C7H7N3O3 (Pmn21): theory against experiment

### Volume
| source | value | notes |
|---|---|---|
| r²SCAN+rVV10 | 9.5 Å³/atom | calculated |
| measured | 10.04 Å³/atom | 100 K, diffraction |